DFT results

formula  space group  case  experiment  theory  remark  calculated smallest direct gap [eV]
SiGe  P-3m1, No. 164  -  -  DFT-HSE06  -  1.394
Si2N2O  Imm2, No. 44  -  -  PW91  -  4.726
AlGa3O6  R3, No. 146  -  Al0.5Ga1.5O3 (alloy, monoclinic beta, C2/m): band gap = 5.15 eV (film, XPS energy loss onset)  DFT-r2SCAN  -  4.381
GeSi4C5  Cm, No. 8  ε = +3% along [010], all other strain components zero  -  RPBE+D3  -  2.093
WMoSe2Te2  P-6m2, No. 187  ε_biax = -0.75% in the (0001) plane  -  rSCAN  -  0.457
InGaAs2  P3m1  -  Ga0.5In0.5As (alloy, F-43m): band gap = 0.75 eV  mBJ  -  0.576
Mg5ZnO6  P31m, No. 157  -  -  DFT-PBE  -  3.094
B4N3P  R-3m  +1.5% shear strain between [1-100] and [11-20]  -  HSE06@PBE  -  3.904
BaSrTi2O6  Fm-3m, No. 225  -  BaSrTi2O6 (alloy, Pm-3m): smallest direct gap = 3.96 eV (film, optical transmittance)  DFT-PBE  -  1.796
Mg2HfPbO6  Amm2, No. 38  -  -  HSE06@PBE  -  2.571
Sc2Ge2S5  P-3m1, No. 164  -  -  DFT-HSE06  -  1.357
Ba2ZrTiO6  P4/mmm  -  -  DFT (LDA)  -  1.943
Sr2ZrSnO6  I4/m, No. 87  +2% (110) biaxial strain, out-of-plane dimension fixed  -  DFT-HSE06  -  5.568
h-BN  P63/mmc  +1.5% biaxial strain in the (0001) plane  BN (hexagonal (layered), P63/mmc): smallest direct gap = 6.42 eV (film, 300 K, photocurrent excitation spectroscopy)  GW (G0W0@PBEsol)  -  4.962
InGa3S4  P3m1, No. 156  fixed InGa3Se4 cell  -  PBE+D3(BJ)  -  0.681
Ge3SiO8  R-3, No. 148  ε_biax = +2.4% in the (0001) plane  -  DFT-PBEsol  -  1.115
BaSr2Ti3O9  P4/mmm, No. 123  ε_[110] = +1.5%, uniaxial  -  DFT-PBEsol  -  1.983
tetragonal YOCl  -  [001]–[100] shear strain: +2.25%  -  GW (G0W0@PBE)  -  6.838
TlInBi2F8  Cm, No. 8  ε_[100] = +0.5%, uniaxial  -  HSE06@PBE  -  4.556
In4GaP4As  Cm, No. 8  ε_biax = -2% in the (001) plane  -  HSE06@PBE  doubtful: the k-mesh, or the interpolation on it, may be too coarse  1.215
Mo4SeTe7  P3m1, No. 156  +1.5% (0001) biaxial strain, out-of-plane dimension fixed  -  DFT (LDA)  -  0.538
In5AlAs6  Cm  -  -  HSE06+D3(BJ)  -  0.721
HfSnS4  P-3m1  at 1 GPa  -  PBE0  -  3.236
gamma-Si3N4  -  -  band gap = 4.8 eV (cubic spinel, powder, soft X-ray absorption and emission spectroscopy)  PBE0@PBE  -  5.456
cubic SrHfO3  Pm-3m, No. 221  -  SrHfO3 (Pnma): band gap = 6.1 eV (film, spectroscopic ellipsometry)  HSE06@PBE  -  5.846
WMo3S3Te5  Pm  at 3 GPa  -  PBE0@PBE  -  2.050
Zn2AsI  R3m, No. 160  ε_biax = -1% in the (0001) plane  -  HSE06@PBE  -  1.251
W4Se7Te  Pm, No. 6  ε_biax = -0.8% in the (001) plane  -  GFN1-xTB (tight binding)  -  1.238
brownmillerite Ba2In2O5  -  ε_[001] = +1.5%, uniaxial  Ba2In2O5 (Ima2): optical gap = 2.94 eV (at an unstated temperature, by diffuse reflectance spectroscopy, on a polycrystal)  PBE+D3(BJ)  -  1.011
CaZn2P2  P-3m1, No. 164  ε_biax = -2% in the (0001) plane  -  PBEsol0  -  2.738
Mg2SSe  Cm, No. 8  -  -  DFT-PBE  -  2.772
Be4I5Br3  P1, No. 1  ε_biax = -1.5% in the (001) plane  -  GLLB-SC  -  6.855